Computed values

r2SCAN gives BeGeAsP in Cc a net spin moment of 0.00 μ_B/atom.
r2SCAN+U+rVV10 predicts that Tutton's salt K2Zn(SO4)2·6H2O has a net spin moment of 0.00 μ_B/atom.
HSE06 gives β-NaFeO2-type MgSiN2 a calculated band-gap energy of 5.53 eV. As measured, it has a band gap of 5.6 eV (wurtzite-type superstructure, orthorhombic, powder, X-ray absorption and emission spectroscopy).
r2SCAN gives KAg9Zn2 in I4_1/amd a net spin moment of 0.00 μ_B/atom.